ordered Sn0.75Ge0.25O [I4mm] by LDA -> theoretical bandgap energy 0.43 eV
Ta3Nb2VAsP5 [Cm] by PBE (remark: doubtful: it includes the strain energy of another functional's geometry) -> E_f -0.88 eV per atom
(100) HfO2 surface [Pca21], d_slab = 10.5 Å by r2SCAN -> ionization energy 7.38 eV
KLaTiO4 [P4/nmm] by SevenNet-0 (machine-learned potential) -> volume per atom 14.6 Å^3/atom [experiment: volume = 14.20 Å³/atom (298 K, diffraction)]